Simulation summary

As measured, Hf1 O4 Si1 (amorphous) has a band gap of 6.0 eV. Within PBE0@PBE, Hf1 O4 Si1 (space group P2_1/c, monoclinic) is found to have a computed bandgap energy of 5.79 eV.
When WS2 (single layer, P63/mmc) is measured, the hole mass is 0.4 m_e (monolayer, film, 110 K, ARPES). Within PBE+D3(BJ), WS2 (space group P63/mmc) (-2.4% uniaxial strain along [11-20]) is found to have a directional harmonic mean hole mass ⟨1/mh*⟩⁻¹ of 0.666 m_e, an E_strain of 8.332 meV/atom and a uniaxial stress (+ tensile, − compressive) of -6.407 GPa.
In1 Na1 S2 (space group R-3m, rhombohedral) (+3% biaxial strain in (0001), no Poisson relaxation) was studied in DFT-LDA, where its E_strain equals 15.43 meV/atom and its mean in-plane normal stress in the tension-positive convention equals 4.154 GPa.
Ca1 Cu1 F6 Ni1 (space group P-31c, trigonal) was studied in PBE+U, where its volume equals 13.2 Å³ per atom.
Within MACE-MPA-0 (machine-learned potential), TaTi3Si2Ge2 (space group Pmmm) (-4.5% biaxial strain in the (100) plane) is found to have an E_strain of 36.71 meV/atom and a mean in-plane normal stress in the tension-positive convention of -8.424 GPa.
Within DFT (PBEsol), Mo1 P1 (space group P-6m2, hexagonal) (+2.4% biaxial strain in (0001), no Poisson relaxation) is found to have a D(E) averaged from about 0.2 eV below to about 0.2 eV above EF of 0.443 states/eV per atom, a ⟨vF⟩ of 5.634 10⁵ m/s, an E_strain of 23.36 meV/atom and a mean in-plane normal stress in the tension-positive convention of 10.66 GPa.
Mo3P (space group I-42m) (-0.8% uniaxial strain along [100]) was studied in MACE-MPA-0 (machine-learned potential), where its E_strain equals 0.417 meV/atom and its uniaxial stress (+ tensile, − compressive) equals -1.183 GPa.
Within HSE06@PBE, Hf2SnO6 (space group I4/mmm) (at 4 GPa) is found to have a computed bandgap energy of 3.25 eV.
Within DFT (PBEsol), Al1 Mg1 O4 Sc1 (space group R3m, rhombohedral) (pressure: 2 GPa) is found to have a computed minimum direct band gap of 4.361 eV.
Within DFT (PBEsol), Pb1 Si6 Sn1 (space group R3m, rhombohedral) (at the lattice parameters of SnGeSi6) is found to have a computed bandgap energy of 0.00 eV.
Pb2Sn4SSe5 (space group Cm) (-1% uniaxial strain along [001]) was studied in r2SCAN meta-GGA, where its volume equals 27.9 Å³ per atom.
Within WC, Mn1 O4 S1 (space group Cmcm, orthorhombic) (ferromagnetic (001) sheets with alternating magnetization) is found to have a magnetic moment of 0.00 μ_B/atom.
Within DFT (PBE), Ge3 Mn1 Ni4 (space group I4/mmm, tetragonal) (remark: doubtful) is found to have a D_calc of 8.568 g/cm³, an average nearest-neighbor distance of 2.523 Å, a length of lattice vector a of 6.000 Å, a cell length c of 5.465 Å and an average Ge-site bond length (12 nearest neighbors) of 2.638 Å.
Within DFT (PBEsol), Cd2 Mg1 Te3 (space group P3m1, trigonal) is found to have a formation energy of -0.53 eV/atom.
B8 Cr1 Mn1 (space group C2/m, monoclinic) was studied in r2SCAN+rVV10, where its D(E) averaged from about 0.2 eV below to about 0.2 eV above EF equals 0.093 states/eV per atom, its spin polarisation in the vicinity of the Fermi level equals 6.39 % and its highest spin moment of any atom equals 0.802 Bohr magnetons.
Within DFT (PBEsol), Br3 Pb1 Tl1 (space group Pm-3m, cubic) is found to have a compression modulus of 23 GPa.
Within MACE-MPA-0 (machine-learned potential), Al1 Cu2 O4 Sc1 (space group P-3m1, trigonal) is found to have an elastic stiffness constant C44 of 25.58 GPa, a Poisson's ratio (Voigt–Reuss–Hill average) of 0.337, a longitudinal sound speed in the polycrystalline material of 6.587 km s⁻¹, a polycrystalline transverse sound velocity of 3.263 km s⁻¹ and a Debye characteristic temperature from elastic data of 479.6 K.
As measured, unstrained CaSb2O6 (P-31m) has a band gap of 5.0 eV (powder, optical). Within GW (G0W0@PBE), PbSb2O6-type CaSb2O6 (space group P-31m, trigonal) (+2.25% [1-100] uniaxial strain) is found to have a computed bandgap energy of 4.74 eV.
Within DFT-LDA, Na6Cl5I (space group Cmmm) (remark: doubtful: it includes the strain energy of another functional's geometry) is found to have a formation energy of -1.86 eV/atom.
Mg1 S1 (space group Fm-3m, cubic) (at the lattice parameters of MgSe) was studied in PW91, where its effective mass of electrons equals 0.33 m_e.
Ag2 I3 K1 (space group Cmcm, orthorhombic) was studied in DFT (PBEsol) (remark: without LO-TO splitting), where its highest-frequency Γ mode without LO–TO splitting equals 164 cm^-1.
WMoSe6 (space group P4mm) was studied in vdW-DF-cx (remark: doubtful: it relaxed to a cell whose proportions differ from the given one's by over 8%), where its formation energy equals 0.25 eV/atom.
In the lab, Sb (Fm-3m) shows a volume of 24.49 Å³/atom (diffraction). Within MACE-MPA-0 (machine-learned potential), fcc Sb is found to have a volume of 27.1 Å³ per atom.
Within DFT (PBEsol), Mg1 O6 Sn2 Zn1 (space group R3, rhombohedral) is found to have a volume of 11.4 Å³ per atom.